First-principles data

| Crystal | Space group | Functional | Volume [Å³ per atom] | expt. |
|---|---|---|---|---|
| orthorhombic YGa intermetallic | Cmcm | r2SCAN | 24 | volume = 23.79 Å³/atom (diffraction) |
| Ca2In | P63/mmc | r2SCAN | 32 | Ca2In (Pnma): volume = 32.53 Å³/atom (diffraction) |
| Sr9Sn3O2 | P4/mmm | r2SCAN+rVV10 | 30 | - |
| Hf4ZnN2 | R-3m | r2SCAN | 15 | - |
| lautite (CuAsS) | - | r2SCAN | 19 | volume = 19.35 Å³/atom (298 K, diffraction) |
| triclinic lutetium niobium chromium carbide (Lu7Nb8CrC16) | P-1 | PBEsol | 12 | - |
| Sr4PbAs4 | P-43n | r2SCAN+rVV10 | 31 | - |
| orthorhombic barium aluminum germanide (Ba2AlGe2) | Ibam | r2SCAN | 32 | - |
| AgZn2InTe4 | I-42m | HSE06+D3 | 30 | - |
| triclinic Ag16Ge7O20(PO4) | P1 | HSE06 | 15 | - |
| chalcopyrite MgSnP2 | - | r2SCAN+rVV10 | 25 | - |
| orthorhombic RbBaPS4 | Pnma | r2SCAN | 29 | - |